| compound | space group | system | theory | remark | result | experiment |
|---|---|---|---|---|---|---|
| Sr5Ga6O14 (strontium gallium oxide) | P21/c | gallium-site antimony | the study of a defect (r²SCAN, against HSE06's band edges) | - | defect's formation energy in mid-gap, under the growth that favours it 1.37 eV | - |
| Ti3Rh2Cd3 intermetallic | P-62m | (10-10) face | r2SCAN | - | work function 4.21 eV | - |
| AgCdInSe3 (silver cadmium indium selenide) | Cc | (101) face | r²SCAN+rVV10 | - | surface energy 0.48 J/m2 | - |
| Li15Mg4Ge (lithium magnesium germanide) | P4/mmm | - | r²SCAN+rVV10 | - | density 1.19 g/cm³; energy above competing phases 24 meV/atom; cohesive energy 1.86 eV/atom; states at Fermi level 0.32 per eV per atom | - |
| Zr5Au3 intermetallic | P4/mmm | (118) face | r2SCAN | - | work function 3.50 eV | - |
| Ba3Al2Si3 (barium aluminum silicide) | Cmcm | - | r2SCAN | - | bulk modulus 34 GPa | - |
| (02-21) MgHf(SO4)3 surface | R3c | - | r2SCAN | - | surface energy 0.87 J/m2 | - |
| CrGeSbO6 | P42nm | - | the spin-polarised Bethe-Salpeter equation (on G0W0's levels from HSE06) | - | energy of the lowest d-d exciton by the Bethe-Salpeter equation 2.01 eV | - |
| Cr3N2 (chromium nitride) | R-3c | - | r2SCAN | - | density 6.21 g/cm³; energy above competing phases 233 meV/atom; cohesive energy 4.46 eV/atom; states at Fermi level 0.36 per eV per atom | - |
| (311) BaSrInSbO6 surface | F-43m | - | r2SCAN | may be polar | surface energy 1.35 J/m2 | - |
| Hf36SnSi17C18 | P-6m2 | - | r2SCAN | - | net moment 0.00 μB/atom | - |
| Hf3SnO8 (hafnium tin oxide) | P2 | - | HSEsol | - | computed band gap 5.59 eV | - |
| Cu16MnGa15Se24S8 | P1 | - | r2SCAN | - | volume 21.0 Å³/atom | - |
| NaBa4Al2B8O18Br3 | P42nm | - | r²SCAN+U ΔSCF, scaled to measurement | - | estimated energy of Ce³⁺'s lowest 4f-5d absorption 3.68 eV | - |
| RbCu3S2 (rubidium copper sulfide) | C2/m | - | a fit to the RPA's screening (on r²SCAN's bands) | - | inverse range of the screening 1.30 Å⁻¹ | - |
| CoGa35N36 (cobalt gallium nitride) | P3m1 | - | HSE06 | - | computed band gap 2.47 eV | - |
| PuGe3 (plutonium germanide) | Pm-3m | - | r2SCAN | - | energy of formation -0.39 eV/atom | - |
| MnFe2Ga3 intermetallic | Cmmm | - | r2SCAN | - | mean energy of a set of vacancies 1.03 eV | - |
| AgCuZnSiTe4 | I-4 | - | r2SCAN | - | density 5.71 g/cm³; energy above competing phases 1 meV/atom; cohesive energy 2.98 eV/atom | - |
| Ni2As (nickel arsenide) | P-62m | (30-32) face, spin-unpolarized | r2SCAN | - | work function 4.76 eV | - |
| LaAl3O6 (lanthanum aluminum oxide) | C2/c | - | HSE06 | - | computed least direct gap 5.79 eV; computed band gap with spin-orbit coupling 5.74 eV; density 4.01 g/cm³; energy above competing phases 83 meV/atom | - |
| In2SnTe (indium tin telluride) | I-42d | - | r²SCANh | - | energy of formation -0.26 eV/atom | - |
| Zn2InBi5 intermetallic | Cm | (110) face | RPBE | - | surface energy 0.17 J/m2 | - |
| HoTh2Si2 | P4/mbm | - | r2SCAN | - | volume 25.0 Å³/atom | - |
| Ti3TlC (titanium thallium carbide) | Pm-3m | - | r2SCAN | - | net moment 0.00 μB/atom | - |
| (210) antiperovskite Sr3PbO surface | Pm-3m | - | r2SCAN | - | work function 2.67 eV | - |
| ThPt2Zn4 intermetallic | P42/mnm | (111) face | r2SCAN | - | surface energy 1.37 J/m2 | - |
| CuBSeS | Cc | - | HSE06 | - | volume 15.5 Å³/atom | - |
| Ga(IO3)3 | P63 | - | HSE06 | - | computed least direct gap 5.12 eV; density 5.06 g/cm³; energy above competing phases -37 meV/atom | band gap 3.94 eV (powder, optical measurement) |
| Ba2Ca2Bi3 intermetallic | C2/m | - | r²SCAN+rVV10 | - | elongation of the equilibrium shape 1.07; flatness of the equilibrium shape 1.03; share of the equilibrium shape on its main form of face 31 %; mean surface energy of the equilibrium shape 0.548 J/m²; formation energy of a 5 nm particle -0.914 eV per atom; sphericity of the equilibrium shape 0.91 | - |
| Mg7RuBe8Si16P32 | P1 | - | HSEsol | - | energy of formation -0.39 eV/atom | - |
| PrTh4N5 (praseodymium thorium nitride) | I4/m | - | r2SCAN | - | energy of formation -1.71 eV/atom | - |